DFT results

Crystal; Symmetry; System; Method; Remark; Highest phonon wavenumber at q = 0 (without LO–TO splitting) [cm-1]; experimental value
carbon; -; freestanding sheet, biaxial in-plane strain ε = +3.2%; PET-OMat-S (machine-learned potential); without LO-TO splitting; 1370; -
ZnO; F-43m; +3% uniaxial strain along [111], other dimensions held; PBEsol; without LO-TO splitting; 361; ZnO (P63mc): highest zone-centre phonon = 552 cm⁻¹ (the silent B1 mode, at 10 K, by inelastic neutron scattering, on a single crystal)
TaHf2VC2; Cm; -; PET-OMAD-S (machine-learned potential); without LO-TO splitting; 665; -
As2OSe2; P4/nmm; -; LDA; without LO-TO splitting; 439; -